BaPbTiSnO<sub>6</sub> [F-43m, cubic] by DFT (PBE) → formation energy from the elements -2.21 eV/atom
BiSbSeTe<sub>2</sub> [P2<sub>1</sub>/m, monoclinic] by MACE-MPA-0+D3(BJ) (machine-learned potential) → min. optical phonon freq. at Γ (imag. as negative) 44.89 1/cm
HfZrO4 [Pmmn], (010) surface, 7.2 Å film by DFT (r2SCAN) (remark: doubtful: it includes the strain energy of another functional's geometry) → surface energy 1.22 J m⁻²
Cd4S2SeTe [Cm], (010) surface, 4.3 Å film by PET-OMat-S+D3(BJ) (machine-learned potential) → surface energy 0.37 J m⁻²
defect chalcopyrite mercury selenogallate by DFT (PBEsol) → calculated widest gap in the density of states around E<sub>F</sub> 0.915 eV, calculated E<sub>LUMO</sub> − E<sub>HOMO</sub> 0.915 eV [experiment: band gap = 1.95 eV]
intermetallic TiMo<sub>2</sub> [P2<sub>1</sub>/m, monoclinic], (010) surface, 8.8 Å slab by DFT (PBE) → calculated bandgap energy 0.00 eV
Cu2PdSn [P21/m], (010) surface, 8.8 Å film by DFT (r2SCAN) → surface energy 1.02 J m⁻²
Hf2ZrTiO8 [C222] by DFT (r2SCAN) → mean atomic volume 13.4 Å³/atom
BaPbSSe [R3m, rhombohedral] by rSCAN → conduction-band effective mass 0.27 m0
MgGePAs [R3m], (11-20) surface, 6.0 Å film by DFT (PBEsol) → mean nearest-neighbour (NN) spacing 2.395 Å, slab thickness between the outermost nuclei 4.925 Å, minimum distance between any two atoms 2.317 Å
Ga<sub>3</sub>Al<sub>3</sub>As<sub>2</sub>PSb<sub>3</sub> [P31m, trigonal] by DFT (PBE) → crystallographic density D<sub>x</sub> 4.430 g/cm^3, mean nearest-neighbour (NN) spacing 2.502 Å, cell length a 7.239 Å, c-axis length 6.906 Å, mean bond length at the As site for 4-fold coordination 2.540 Å, mean bond length at the P site for 4-fold coordination 2.441 Å
scandium gallium aluminum phosphide (ScGaAl<sub>2</sub>P<sub>4</sub>) [P4/mmm, tetragonal], (110) surface, 12.9 Å slab by DFT (r2SCAN) → surface energy 0.58 J m⁻²